Simulation summary

Task: estimate the PBEsol result for orthorhombic V₂MoSn in Ama2 (+0.75% (010) biaxial strain) (remark: doubtful: the average over energy may be far from the value at the Fermi level itself, and can even change the other way).
Answer: density of states within about 0.2 eV of the Fermi energy 0.642 states/eV per atom

Task: estimate the revTPSS result for orthorhombic FeMn in Pmma (remark: doubtful).
Answer: density of states within about 0.2 eV of the Fermi energy 1.177 states/eV per atom and mean Fermi speed 3.077 10⁵ m/s

Q: What does r2SCAN give for monoclinic Co₃CuAl₂ in Cm (remark: doubtful: it relaxed to a cell whose proportions differ from the given one's by over 8%)?
A: The density of states within about 0.2 eV of the Fermi energy is 0.673 states/eV per atom, the spin polarization P close to the Fermi level is -53.14 % and the largest local spin magnetic moment μ_spin is 1.879 μB.

Task: estimate the HISS result for tetragonal GdCoPb₅ in P4/mmm (+2% (001) biaxial strain).
Answer: density of states within about 0.2 eV of the Fermi energy 0.401 states/eV per atom, spin polarization P close to the Fermi level 5.46 % and largest local spin magnetic moment μ_spin 7.205 μB

Task: estimate the r2SCAN result for hexagonal CrV₂WN₄ in P6̄m2 (-3% uniaxial strain parallel to [0001]).
Answer: density of states within about 0.2 eV of the Fermi energy 0.511 states/eV per atom, strain energy 21.07 meV per atom and stress along the uniaxial loading direction (positive for tension) -25.52 GPa

Q: What does PBEsol give for orthorhombic YRuIr in Imma (-3.6% (001) biaxial strain) (remark: doubtful: the average over energy may be far from the value at the Fermi level itself, and can even change the other way)?
A: The density of states within about 0.2 eV of the Fermi energy is 0.915 states/eV per atom.

Task: estimate the LDA result for monoclinic ZrTaSnS₆ in Cm (-1% (001) biaxial strain).
Answer: density of states within about 0.2 eV of the Fermi energy 0.250 states/eV per atom

Task: estimate the PBEsol result for tetragonal SrTaO₃ in I4/mcm (uniaxial strain ∥ [110]: +1.5%, transverse dimensions constant).
Answer: density of states within about 0.2 eV of the Fermi energy 0.242 states/eV per atom, strain energy 2.954 meV per atom and stress along the uniaxial loading direction (positive for tension) 5.062 GPa

Q: What does HSE03 give for RuRhCo4 in C2/m (remark: doubtful: the cells may be in different spin or electronic states, so their differences needn't come from the stated change)?
A: The density of states within about 0.2 eV of the Fermi energy is 0.358 states/eV per atom, the spin polarization P close to the Fermi level is -17.92 % and the largest local spin magnetic moment μ_spin is 2.215 μB.

Q: What does PBEsol give for monoclinic PdNi₂ in C2/m (lattice parameters set to CoNi₂ values)?
A: The density of states within about 0.2 eV of the Fermi energy is 1.433 states/eV per atom, the spin polarization P close to the Fermi level is -72.25 % and the largest local spin magnetic moment μ_spin is 0.672 μB.

Q: What does HSE06 give for tetragonal NbIr₂Co in P4/mmm?
A: The density of states within about 0.2 eV of the Fermi energy is 0.283 states/eV per atom, the mean Fermi speed is 6.425 10⁵ m/s, the Hill-averaged shear modulus GH is 202.7 GPa, the VRH Young's modulus is 501.9 GPa, the elastic stiffness coefficient c11 is 531.9 GPa and the elastic stiffness coefficient c12 is 195.7 GPa.

Task: estimate the BEEF-vdW result for monoclinic TaTi₂Se₆ in C2/m.
Answer: density of states within about 0.2 eV of the Fermi energy 0.472 states/eV per atom

Task: estimate the MN15-L result for hexagonal ScNiGa in P6̄2m (remark: doubtful).
Answer: density of states within about 0.2 eV of the Fermi energy 0.669 states/eV per atom

Q: What does r2SCAN give for rhombohedral dibarium nitride (Ba₂N) in R3̄m?
A: The density of states within about 0.2 eV of the Fermi energy is 0.537 states/eV per atom and the mean Fermi speed is 3.095 10⁵ m/s.

Task: estimate the PBEsol result for NpAsS in P4/nmm (+1.5% biaxial strain in the (001) plane, other dimensions held).
Answer: density of states within about 0.2 eV of the Fermi energy 1.847 states/eV per atom, spin polarization P close to the Fermi level 86.28 %, largest local spin magnetic moment μ_spin 3.574 μB, strain energy 7.546 meV per atom and mean biaxial stress (tension positive) 4.094 GPa

Q: What does r2SCAN give for MnP-type rhodium monoarsenide (-1.6% uniaxial strain parallel to [001])?
A: The density of states within about 0.2 eV of the Fermi energy is 0.433 states/eV per atom, the strain energy is 1.993 meV per atom and the stress along the uniaxial loading direction (positive for tension) is -2.497 GPa.

Task: estimate the SCAN result for tetragonal Ca₂IrZnC in P4/mmm.
Answer: density of states within about 0.2 eV of the Fermi energy 0.425 states/eV per atom

Task: estimate the LDA result for monoclinic Ti₅Se₃S in Cm.
Answer: density of states within about 0.2 eV of the Fermi energy 0.758 states/eV per atom

Task: estimate the r2SCAN result for hexagonal cesium cobalt trichloride (CsCoCl₃) in P6₃/mmc (+1.5% (0001) biaxial strain).
Answer: density of states within about 0.2 eV of the Fermi energy 1.232 states/eV per atom, spin polarization P close to the Fermi level -100 %, largest local spin magnetic moment μ_spin 2.590 μB and mean biaxial stress (tension positive) 0.750 GPa
Measurements on CsCoCl3 (P63/mmc) find an ordered moment of 3.11 μB (for Co, extrapolated to 0 K, by neutron diffraction, on a single crystal).

Q: What does r2SCAN give for tetragonal WPd₃Cu₂ in P4/mmm (-1% (001) biaxial strain)?
A: The density of states within about 0.2 eV of the Fermi energy is 0.552 states/eV per atom, the strain energy is 1.628 meV per atom and the mean biaxial stress (tension positive) is -2.053 GPa.

Task: estimate the PBEsol+SOC result for tetragonal NbMo₂CrN₂ in P4mm (+2% (001) biaxial strain).
Answer: density of states within about 0.2 eV of the Fermi energy 0.428 states/eV per atom, largest local spin magnetic moment μ_spin 2.156 μB and maximum absolute m_orb over all atomic sites 0.044 μB

Q: What does r2SCAN give for Nb2RuPt3Si4 in P-4m2 (at 15 GPa)?
A: The density of states within about 0.2 eV of the Fermi energy is 0.442 states/eV per atom.

Q: What does PBEsol give for TiPtGe2 in Pmc21?
A: The density of states within about 0.2 eV of the Fermi energy is 0.578 states/eV per atom.

Q: What does HSE06 give for trigonal ScTiHfN in P3̄m1?
A: The density of states within about 0.2 eV of the Fermi energy is 0.579 states/eV per atom.